Li2MnOsO6 (space group R3) by DFT-r2SCAN => volumetric mass density 6.38 g/cc, cohesive energy 4.88 eV atom⁻¹, DOS(EF) 0.146 per eV per atom
Sc2ZrCl4 (space group P21/m) by DFT-r2SCAN => magnetic moment 0.00 μB/atom
K4Tc2NCl9 (space group P4/mmm) by DFT-r2SCAN => magnetic moment 0.00 μB/atom
orthorhombic NaClO4 (space group Cmcm) by DFT-r2SCAN => electronic dielectric permittivity εel (r2SCAN meta-GGA) 2.17
Bi2Mn3O9 (space group P2/m) by a Pourbaix diagram (r²SCAN+U, with tabulated energies of ions and oxides) => peak proportion of atoms other than oxygen and hydrogen passing into solution or the gas phase in the 0.6 to 1.5 V window at pH 14 60 %, volume ratio of oxygen-containing solid products to the parent phase at its least stable potential between 0.6 and 1.5 V at pH 14 0.4, highest energy above the Pourbaix hull at pH 14 for potentials from 0.6 to 1.5 V 0.24 eV atom⁻¹
NaMnO2 (space group P21/c) by r²SCAN+U => computed lowest direct bandgap 1.38 eV
BaRh3B2 (space group P6/mmm) by the RPA on formation and cohesion (on PBEsol's orbitals) => cohesive energy in the random-phase approximation 5.28 eV atom⁻¹, E_f (RPA) -0.45 eV atom⁻¹
FeRuO4 (space group Cmmm) by r²SCAN+U => volumetric mass density 5.82 g/cc, DOS(EF) 0.127 per eV per atom
CsLiF2 (space group Ima2) by r²SCAN0 => computed electronic band gap 9.79 eV
TlAgTe (space group Pnma) by DFT-r2SCAN => ΔEf -0.27 eV atom⁻¹; vs experiment: formation enthalpy -62.8 kJ/mol (298 K, EMF)
K2AuIn (space group Cmcm) by DFT-r2SCAN => ΔEf -0.22 eV atom⁻¹
Sc3BeB4C (space group P-6) by r²SCAN+rVV10 => modulus of elasticity in shear 183.2 GPa, Young's modulus 412 GPa
HoNiGe (space group Pnma) by DFT-r2SCAN => volumetric mass density 9.50 g/cc, energy above the convex hull of competing phases -40 meV/atom, DOS(EF) 0.51 per eV per atom
La3Ir4Si3 (space group Cmcm) by DFT-PBE => bulk modulus 132 GPa
Tl3CoCl5 (space group I4/mcm) by DFT-PBE => volume per atom 30.0 Å3/atom; vs experiment: volume 28.62 Å³/atom (diffraction)
CrB-type YbSi (space group Cmcm) by the Hubbard-I limit (on PBEsol, with multiplets scaled to measurement) => f-ion oxidation state (Hubbard-I) 3, VB → f electron transfer energy in the Hubbard-I limit 0.3 eV
Na2W4O13 (space group I4/mmm) by r²SCAN+U => computed lowest direct bandgap 2.05 eV
La2CuI2 (space group R-3m) by r²SCAN+D3 => largest site-resolved magnetic moment 0.13 μ_B, magnetization 0.06 T, spin polarization ratio at the Fermi energy (absolute value) 21 %, energy advantage of parallel spin alignment over the best alternative arrangement 9 meV per magnetic atom
Ag2RuO2(AsO4) (space group P-1) by DFT-r2SCAN => volume per atom 13.3 Å3/atom
KGeCl3 (space group P212121) by DD-r²SCANH with spin-orbit coupling => computed electronic band gap 6.19 eV
Cs2LiCo(CN)6 (space group Fm-3m) by r²SCAN+rVV10 => bulk modulus 32 GPa
Hf3Te4S (space group P-3m1) by r²SCAN+rVV10 => volumetric mass density 8.34 g/cc, energy above the convex hull of competing phases 65 meV/atom, cohesive energy 5.25 eV atom⁻¹, DOS(EF) 0.26 per eV per atom
tetragonal BaMoO4 by G0W0@r²SCAN, before the exciton => computed QP gap Eg (G₀W₀, no e–h interaction) 6.59 eV
ScVO3 (space group Pnma) by r²SCAN+rVV10 (remark: the magnetic order is undecided) => magnetic moment 0.40 μB/atom
LiCuMnS2 (space group P2/m) by DFT-PBE => largest site-resolved magnetic moment 3.58 μ_B, magnetization 0.00 T, energy advantage of parallel spin alignment over the best alternative arrangement -371 meV per magnetic atom
CaCrF7 (space group Imma) by r²SCAN+U (remark: the magnetic order is undecided) => largest site-resolved magnetic moment 0.86 μ_B, magnetization 0.08 T, energy advantage of parallel spin alignment over the best alternative arrangement 0.0 meV per magnetic atom
La2Ir3Ge5 (space group Ibam) by DFT-r2SCAN => volumetric mass density 10.67 g/cc, energy above the convex hull of competing phases -11 meV/atom, cohesive energy 5.70 eV atom⁻¹, DOS(EF) 0.36 per eV per atom
LaPt2Si2 (space group I4/mmm) by DFT-PBE => ΔEf -1.06 eV atom⁻¹
RbAgBr3Cl (space group C2) by DFT-HSE06 => computed electronic band gap 1.51 eV
LaNiO3 (space group R-3c) by DFT-PBE => volumetric mass density 7.10 g/cc, energy above the convex hull of competing phases -47 meV/atom, cohesive energy 5.82 eV atom⁻¹, DOS(EF) 0.35 per eV per atom; vs experiment: density 7.212 g/cm³ (perovskite, from unit-cell volume)
MnCoAs (space group Pnma) by DFT-r2SCAN => magnetic moment 1.03 μB/atom
Cs2CuO2 (space group Ibam) by DFT-r2SCAN => computed lowest direct bandgap 0.96 eV